Mg8Rh4B [Fd-3m] by r2SCAN (remark: without LO-TO splitting) → maximum zone-center phonon frequency (no LO-TO splitting) 552 1/cm
grattarolaite (Fe3O3(PO4)) [R3m] by r2SCAN+U (remark: without LO-TO splitting) → maximum zone-center phonon frequency (no LO-TO splitting) 1081 1/cm
HoPO4 [I41/amd] by r2SCAN (remark: without LO-TO splitting) → maximum zone-center phonon frequency (no LO-TO splitting) 1062 1/cm [experimental value: highest zone-centre phonon = 1057 cm⁻¹ (Raman)]
cubic perovskite cesium cadmium tribromide [Pm-3m] by r2SCAN+rVV10 (remark: without LO-TO splitting) → maximum zone-center phonon frequency (no LO-TO splitting) 163 1/cm
Ba4GeSiS8 [Pmc21] by r2SCAN+rVV10 (remark: without LO-TO splitting) → maximum zone-center phonon frequency (no LO-TO splitting) 548 1/cm
Bi2Sn3Se6 [R-3m] by r2SCAN+rVV10 (remark: without LO-TO splitting) → maximum zone-center phonon frequency (no LO-TO splitting) 175 1/cm
SrAlIrO6 [P312] by r2SCAN (remark: has imaginary modes; without LO-TO splitting) → maximum zone-center phonon frequency (no LO-TO splitting) 754 1/cm
NaSr3Be3(BO3)3F4 [R3m] by r2SCAN (remark: without LO-TO splitting) → maximum zone-center phonon frequency (no LO-TO splitting) 1346 1/cm
SrCdB2O5 [C2/c] by r2SCAN (remark: without LO-TO splitting) → maximum zone-center phonon frequency (no LO-TO splitting) 1415 1/cm
tellurium(VI) oxide [C2/m] by r2SCAN+rVV10 (remark: without LO-TO splitting) → maximum zone-center phonon frequency (no LO-TO splitting) 694 1/cm
Sr4GaTaO8 [Cmmm] by r2SCAN (remark: without LO-TO splitting) → maximum zone-center phonon frequency (no LO-TO splitting) 851 1/cm
Ag7NiF12 [R-3] by r2SCAN+U (remark: without LO-TO splitting) → maximum zone-center phonon frequency (no LO-TO splitting) 403 1/cm
C6H6Li2O6 [C2/m] by r2SCAN+rVV10 (remark: without LO-TO splitting) → maximum zone-center phonon frequency (no LO-TO splitting) 3514 1/cm
SrAgBiSe3 [P21/m] by r2SCAN+rVV10 (remark: without LO-TO splitting) → maximum zone-center phonon frequency (no LO-TO splitting) 166 1/cm
Al2V2O7 [C2/c] by r2SCAN+U (remark: without LO-TO splitting) → maximum zone-center phonon frequency (no LO-TO splitting) 934 1/cm
NaGaBr4 [Pnma] by r2SCAN+rVV10 (remark: without LO-TO splitting) → maximum zone-center phonon frequency (no LO-TO splitting) 302 1/cm
AgBi(SO4)2 [R-3] by r2SCAN (remark: has imaginary modes; without LO-TO splitting) → maximum zone-center phonon frequency (no LO-TO splitting) 1259 1/cm
Ca2AgFeO3Se [P4/nmm] by r2SCAN (remark: has imaginary modes; without LO-TO splitting) → maximum zone-center phonon frequency (no LO-TO splitting) 685 1/cm
RhBO3 [R-3c] by r2SCAN (remark: without LO-TO splitting) → maximum zone-center phonon frequency (no LO-TO splitting) 1299 1/cm
Heusler ScNi2Sn [Fm-3m] by r2SCAN (remark: without LO-TO splitting) → maximum zone-center phonon frequency (no LO-TO splitting) 248 1/cm
Mg2ZnBi2 [P3m1] by r2SCAN+rVV10 (remark: has imaginary modes; without LO-TO splitting) → maximum zone-center phonon frequency (no LO-TO splitting) 257 1/cm
Zn2GaCr3Te8 [R-3m] by r2SCAN+rVV10 (remark: without LO-TO splitting) → maximum zone-center phonon frequency (no LO-TO splitting) 257 1/cm
K2W2O7 [P21/c] by r2SCAN (remark: without LO-TO splitting) → maximum zone-center phonon frequency (no LO-TO splitting) 918 1/cm
Ca2ZnAsP [Cmc21] by r2SCAN (remark: without LO-TO splitting) → maximum zone-center phonon frequency (no LO-TO splitting) 286 1/cm